DFT results

Compound & Symmetry & Case & Method & Remark & Result & measured \\
\hline
triclinic N2 S1 Se1 Te1 Y4 & P1 & - & r2SCAN & - & mean atomic volume 23.2 Å³/atom & - \\
C6H6N4O2 & P-1 & -3% biaxial strain in the (001) plane & rVV10 & - & mean atomic volume 8.9 Å³/atom & unstrained C6H6N4O2 (P-1): volume = 9.31 Å³/atom (153 K, diffraction) \\
MgGa$_{2}$SnN$_{4}$ & Pmm2, No. 25 & - & LDA & - & computed lowest direct band-gap energy E$_{dir}$ 0.582 eV & - \\
Rb$_{5}$RhSO$_{2}$ & P4/mmm, No. 123 & - & PBEsol & doubtful & m$_{e}$* 3.70 mₑ & - \\
Ba$_{2}$Os$_{3}$O$_{8}$ & C2/m, No. 12 & - & v2-sregTM & - & average DOS within approximately ±0.4 eV of the Fermi level 0.574 states/eV per atom & - \\
Sc$_{5}$HfAg$_{4}$ & P4/mmm, No. 123 & - & HSE06 & - & computed energy gap 0.00 eV & - \\
YB & Cmcm, No. 63 & - & SCAN & - & mean atomic volume 18.3 Å³/atom & - \\
Ti$_{2}$ReGa$_{2}$ & P4/mbm, No. 127 & - & vdW-DF3-opt1 & - & E$_{f}$ -0.43 eV/atom & - \\
ZrB$_{12}$ & Fm$\bar{3}$m, No. 225 & - & HISS & - & mean atomic volume 7.6 Å³/atom & volume = 7.82 Å³/atom (293 K, diffraction) \\
scheelite-type BaWO$_{4}$ & - & shear strain of +6.75% between the [001] and [110] directions & r2SCANh & - & computed energy gap 6.08 eV & - \\
Ba$_{3}$OS$_{2}$ & P$\bar{3}$m1, No. 164 & P3m1 configuration, 33% heteroatomic pairs & SevenNet-l3i5 (machine-learned potential) & - & energy relative to the P$\bar{3}$m1 ordering with 33% unlike pairs 0.001 meV atom⁻¹ & - \\
Ga$_{4}$AlN$_{2}$As$_{3}$ & R3m, No. 160 & - & mBEEF & - & average DOS within approximately ±0.2 eV of the Fermi level 0.060 states/eV per atom & - \\
Ti$_{5}$CrMn$_{6}$ & Immm, No. 71 & under 5 GPa & CHGNet 0.3.0 (machine-learned potential) & - & mean atomic volume 12.6 Å³/atom & - \\
Ba$_{2}$Mo$_{3}$O$_{8}$ & C2/m, No. 12 & - & PBEsol & - & average DOS within approximately ±0.4 eV of the Fermi level 0.450 states/eV per atom; spin polarization ratio near the Fermi energy 48.30 %; maximum local spin moment 1.901 μ_B & - \\
Mn$_{2}$AlPt & P4/mmm, No. 123 & - & OFR2 & not the ground state & mean atomic volume 13.9 Å³/atom & - \\
SnReSSe$_{3}$ & Pm, No. 6 & - & PBEsol & - & net magnetization 0.14 μB/atom & - \\